Simulation summary

Crystal  Symmetry  System  Functional  Remark  Result  measured
PtCuSn2  P-3m1  (10-10) surface, film thickness 14.2 Å  DFT-PBE  -  vacuum work function 4.38 eV  -
Ti2CSn MAX phase  -  B_C, (0001) biaxial strain ε∥ = +1.6% (ordered-cell indexing), 25% B  DFT-PBEsol  -  length of lattice vector a 3.190 angstrom; unit-cell edge length c 13.60 angstrom; average of the 6 shortest interatomic distances from the doping site 2.181 angstrom; ΔV/V (per-atom volumes) 0.628 %  -
ZrS2  P21/c  (0 0 1) surface, film thickness 12.4 Å  DFT-PBEsol  -  CBM depth below vacuum 4.46 eV  -
MgS  P63mc  (10-10) surface, film thickness 10.4 Å  DFT-PBEsol  -  E_vac − E_VBM 6.10 eV  -
Heusler MnCo2Sb  -  (1 1 0) surface, film thickness 8.4 Å  DFT (LDA)  -  near-Fermi-level density of states (DOS, window half-width ≈ 0.2 eV) 0.624 states/eV per atom; spin polarization near the Fermi level 6.84 %; max. atomic spin moment ms 3.949 μ_B  -
SnPtS2Se2  Pm  sheet, 2 layers  optB88-vdW  doubtful  E_vac − E_VBM 5.51 eV  -
LuOF  R-3m  (0001) surface, 18.6 Å film  LAK  doubtful: it includes the strain energy of another functional's geometry  E_surf 1.15 J/m2  -
SrCuNiAs2  F222  -  SevenNet-l3i5 (machine-learned potential)  -  cell volume per atom 18.8 Å³/atom  -
InGaAlAs3  P1  In_Ga^0 (site 2 of 2), 24-atom supercell, referenced to the pure elements  DFT-PBE  -  E_form 0.27 eV  -
TiO2  -  (100)-cut slab, slab thickness of about 14 Å  DFT-PBEsol  -  E_vac − E_VBM 7.60 eV  -
AgAl4  C2/m  (1 0 0) surface, film thickness 8.2 Å  PET-MAD-S 1.6 (machine-learned potential)  -  E_surf 1.01 J/m2  -
cubic perovskite RbZnF3  Pm-3m  -  PET-MAD-S 1.6 (machine-learned potential)  -  cell volume per atom 13.8 Å³/atom  RbZnF3 (P63/mmc): volume 14.50 Å³/atom (diffraction)
MgZn4S4Se  Cm  P_S (site 2 of 4), substituted fraction x = 1/12  DFT-PBEsol  -  length of lattice vector a 6.651 angstrom; lattice parameter b 3.842 angstrom; unit-cell edge length c 16.17 angstrom; average of the 4 shortest interatomic distances from the doping site 2.353 angstrom; ΔV/V (per-atom volumes) 0.119 %  -
TeSe  C2  (100) surface, 22.3 Å film  DFT-PBE  -  E_vac − E_VBM 4.93 eV  -
B20 OsSi  -  -  DFT-PBE  -  length of lattice vector a 4.793 angstrom; calculated density 13.17 g/cm3; avg. NN distance rNN 2.387 angstrom; minimum interatomic distance 2.387 angstrom  a = 4.729 Å (cubic FeSi type, 300 K), density 13.704 g/cm³ (X-ray)
Mn2CoPd  P4/mmm  (110) surface, 4.1 Å film  DFT-PBEsol  -  magnetic moment 2.31 Bohr magnetons per atom  -
cubic Laves phase HfZn2  -  V_Hf^0, Hf-rich environment, 24 atoms per supercell  PET-OMat-S (machine-learned potential)  -  E_form 2.07 eV  -
IrO2  P42/mnm  (100) surface, 11.4 Å film  DFT (LDA)  -  vacuum work function 6.27 eV  -
Ta2RuCo  P4/mmm  (1 1 0) surface, film thickness 8.5 Å  DFT-r2SCAN  doubtful: it includes the strain energy of another functional's geometry  E_surf 2.80 J/m2  -
Li2AgBr3  C2/m  (010) surface, 18.0 Å film  PBE+D3  -  calculated smallest valence-to-conduction band gap at the same k-point 2.317 eV  -
Ge3Si3N8  Imm2  neutral Si vacancy (4-fold site), 28-atom cell, from the pure elements  SevenNet-0+D3(BJ) (machine-learned potential)  -  E_form 9.13 eV  -
ZrCuSiAs  P4/nmm  As_Cu^0, cell size N_atoms = 32  DFT-PBE  -  near-Fermi-level density of states (DOS, window half-width ≈ 0.4 eV) 0.279 states/eV per atom  -
WMoSe3S  P3m1  -  PBE+D3(BJ)  -  VRH shear modulus G 44.55 GPa; Young's modulus (Voigt–Reuss–Hill average) 106.8 GPa; mixing enthalpy with respect to P-6m2 WMoSe4 and P-6m2 WMoS4 14.11 meV atom⁻¹; Poisson's ratio (Voigt–Reuss–Hill average) 0.198  -
CoPd  Pmmm  (1 1 0) surface, film thickness 8.5 Å  DFT-r2SCAN  -  near-Fermi-level density of states (DOS, window half-width ≈ 0.2 eV) 0.731 states/eV per atom; spin polarization near the Fermi level -69.08 %; max. atomic spin moment ms 2.163 μ_B  -